Computed values

GGA-PBEsol gives Pd$_3$Co$_5$ in Pm, No. 6 an a of 4.502 angstrom, a lattice constant b of 2.601 angstrom, a lattice parameter c of 8.300 angstrom, a D$_{calc}$ of 10.49 g/cm3, a mean nearest-neighbor separation of 2.464 angstrom and an interaxial angle β in the conventional cell of 90.25 deg.
GGA-PBE predicts that MgBe3O4 in P3m1 has an a of 2.864 angstrom, a lattice parameter c of 9.314 angstrom, a D$_{calc}$ of 2.894 g/cm3 and a mean nearest-neighbor separation of 1.665 angstrom.
GGA-PBE gives TmFe5Al7 in Imm2 an a of 5.005 angstrom, a lattice constant b of 8.628 angstrom and a lattice parameter c of 8.617 angstrom.
GGA-PBEsol gives Co$_3$RuSi$_8$ in Cmmm, No. 65 (-1.5% biaxial strain in the (001) plane) an a of 7.463 angstrom, a lattice constant b of 10.78 angstrom, a lattice parameter c of 3.846 angstrom, a D$_{calc}$ of 5.394 g/cm3, a mean nearest-neighbor separation of 2.293 angstrom and a minimum distance from Ru to its nearest neighbors of 2.397 angstrom.
Experiment gives Cd2As3I (C2/c) a = 8.436, b = 9.594, c = 7.952 Å (diffraction structure refinement, on the paper's own axes). GGA-PBEsol predicts that Cd$_2$As$_3$I in C2/c, No. 15 (+1.5% biaxial strain in the (001) plane) has an a of 8.534 angstrom, a lattice constant b of 9.711 angstrom, a lattice parameter c of 7.873 angstrom, a D$_{calc}$ of 5.977 g/cm3, a mean nearest-neighbor separation of 2.602 angstrom and a minimum distance from As to its nearest neighbors of 2.428 angstrom.
PBE+D3(BJ) predicts that ZrHf$_4$Se$_{10}$ in P-3m1, No. 164 has an a of 3.722 angstrom, a lattice parameter c of 30.34 angstrom, a D$_{calc}$ of 7.275 g/cm3, a mean nearest-neighbor separation of 2.671 angstrom, a minimum distance from Hf to its nearest neighbors of 2.667 angstrom and a distance from Hf to its farthest first-shell neighbor of 2.668 angstrom.
PBE+D3(BJ) predicts that GaIn$_3$Se$_3$S in P3m1, No. 156 (-1% biaxial strain in the (0001) plane) has an a of 3.881 angstrom, a lattice parameter c of 16.50 angstrom, a D$_{calc}$ of 5.269 g/cm3, a mean nearest-neighbor separation of 2.574 angstrom, a minimum distance from S to its nearest neighbors of 2.533 angstrom and a distance from S to its farthest first-shell neighbor of 2.533 angstrom.
Experiment gives SnS (Pnma) a = 11.19, b = 3.98, c = 4.33 Å (295 K, synchrotron powder XRD, on the paper's own axes) and a density of 5.08 g/cm³ (orthorhombic). rev-vdW-DF2 predicts that α-SnS in Pnma, No. 62 has an a of 11.35 angstrom, a lattice constant b of 4.026 angstrom, a lattice parameter c of 4.317 angstrom, a D$_{calc}$ of 5.077 g/cm3, a mean nearest-neighbor separation of 2.648 angstrom and a minimum distance from S to its nearest neighbors of 2.648 angstrom.
As measured, unstrained Mn2LaSi2 (ThCr2Si2 type, I4/mmm) has a = 4.114, c = 10.611 Å (powder, X-ray diffraction). GGA-PBE gives Mn$_2$LaSi$_2$ in I4/mmm, No. 139 (+4.5% uniaxial strain along [110]) an a of 4.100 angstrom, a lattice parameter c of 10.40 angstrom, a D$_{calc}$ of 5.796 g/cm3, a mean nearest-neighbor separation of 2.550 angstrom, a minimum distance from Mn to its nearest neighbors of 2.403 angstrom and a distance from Mn to its farthest first-shell neighbor of 2.403 angstrom.
PBE+U gives LiV7O12 in C2/m an a of 10.49 angstrom, a lattice constant b of 7.514 angstrom, a lattice parameter c of 7.485 angstrom and an interaxial angle β in the conventional cell of 133.9 deg.
GGA-PBEsol predicts that AlIn$_2$As$_3$ in Cc, No. 9 (-1% biaxial strain in the (010) plane) has an a of 7.205 angstrom, a lattice constant b of 12.71 angstrom, a lattice parameter c of 7.204 angstrom, a D$_{calc}$ of 5.138 g/cm3, a mean nearest-neighbor separation of 2.505 angstrom and a minimum distance from As to its nearest neighbors of 2.447 angstrom.
PBE+D3(BJ) predicts that WMoSSe3 in P3m1 has an a of 3.243 angstrom, a lattice parameter c of 12.58 angstrom, a D$_{calc}$ of 7.952 g/cm3 and a mean nearest-neighbor separation of 2.488 angstrom.
GGA-PBEsol gives Co$_2$RuV$_3$Si$_3$ in Imm2, No. 44 (+2.4% biaxial strain in the (001) plane) an a of 3.957 angstrom, a lattice constant b of 12.20 angstrom, a lattice parameter c of 5.295 angstrom, a D$_{calc}$ of 5.922 g/cm3, a mean nearest-neighbor separation of 2.356 angstrom and a minimum distance from Ru to its nearest neighbors of 2.330 angstrom.
PBE+D3(BJ) predicts that TaSn2S3Se3 in P3m1 has an a of 3.626 angstrom, a lattice parameter c of 17.79 angstrom, a D$_{calc}$ of 6.157 g/cm3, a mean nearest-neighbor separation of 2.602 angstrom, a minimum distance from Ta to its nearest neighbors of 2.627 angstrom and a distance from Ta to its farthest first-shell neighbor of 2.629 angstrom.
GGA-PBEsol gives Sn$_3$Ge in C2/c, No. 15 (-2.4% biaxial strain in the (001) plane) an a of 6.087 angstrom, a lattice constant b of 15.63 angstrom, a lattice parameter c of 4.335 angstrom, a D$_{calc}$ of 7.353 g/cm3, a mean nearest-neighbor separation of 2.855 angstrom and a minimum distance from Ge to its nearest neighbors of 2.693 angstrom.
DFT-LDA predicts that Zr$_3$HfSe$_8$ in P-4m2, No. 115 has an a of 4.548 angstrom, a lattice parameter c of 13.13 angstrom, a D$_{calc}$ of 6.626 g/cm3, a mean nearest-neighbor separation of 2.648 angstrom, a minimum distance from Hf to its nearest neighbors of 2.640 angstrom and a distance from Hf to its farthest first-shell neighbor of 2.975 angstrom.